Simulation summary

B4Li2O7 in I41cd, No. 110 by HSE → lattice constant a 9.466 Å, lattice constant c 10.751 Å [measured: a = 9.479, c = 10.29 Å (diffraction)]